CaReF6 (R-3, no. 148), uniaxial [0001] strain of -2.4%, laterally clamped | B1WC | maximum atom-resolved spin moment: 2.599 Bohr magnetons | median energy of optical excitations: 13.06 eV
NiCo2HfO6 (R3), +2.4% biaxial strain in the (0001) plane | DFT (r2SCAN) | maximum atom-resolved spin moment: 2.809 Bohr magnetons | strain energy Es: 12.36 meV atom⁻¹ | average in-plane stress (σxx + σyy)/2 (tensile > 0): 8.118 GPa
RaMnTeO6 (P312, no. 149), at 6 GPa | hybrid DFT (HSE06) | maximum atom-resolved spin moment: 2.903 Bohr magnetons
Ba2VInAl2S8 (P-42m, no. 111), at the lattice parameters of Sr2VInAl2S8 | DFT (LDA) | maximum atom-resolved spin moment: 1.727 Bohr magnetons
GdAsSO2 (Cm, no. 8) | DFT-PBEsol | maximum atom-resolved spin moment: 6.673 Bohr magnetons
Mn2N (dimanganese nitride) (Pnnm, no. 58), under biaxial strain of -1% in the (001) plane | hybrid DFT (HSE06) | maximum atom-resolved spin moment: 3.197 Bohr magnetons [experimental value: unstrained Mn2N (ξ-Fe2N type, Pbcn): ordered moment = 1.4 μB (for Mn, 230 K, neutron diffraction)]
FeCl2 (ferrous chloride) (P21, no. 4) | r2SCAN+rVV10 (remark: not the ground state) | maximum atom-resolved spin moment: 3.597 Bohr magnetons [experimental value: FeCl2 (R-3m): ordered moment = 4.5 μB (for Fe, neutron diffraction)]
MnGeO2 (Cmc21, no. 36) | mBJ | maximum atom-resolved spin moment: 4.348 Bohr magnetons
MnPb4 (Fmmm, no. 69), under biaxial strain of -1% in the (001) plane | DFT-PBEsol (remark: not the ground state) | maximum atom-resolved spin moment: 3.327 Bohr magnetons | strain energy Es: 2.167 meV atom⁻¹ | average in-plane stress (σxx + σyy)/2 (tensile > 0): -1.150 GPa
C8H20AsLiO4 (C2/c, no. 15), at 6 GPa | mTASK | maximum atom-resolved spin moment: 0.841 Bohr magnetons
Cr5NiTe8 (P2/m, no. 10) | hybrid DFT (HSE06) (remark: doubtful) | maximum atom-resolved spin moment: 3.494 Bohr magnetons
Sr3NiO4 (R-3c, no. 167), at the lattice parameters of Ba3NiO4 | DFT (r2SCAN) | maximum atom-resolved spin moment: 1.423 Bohr magnetons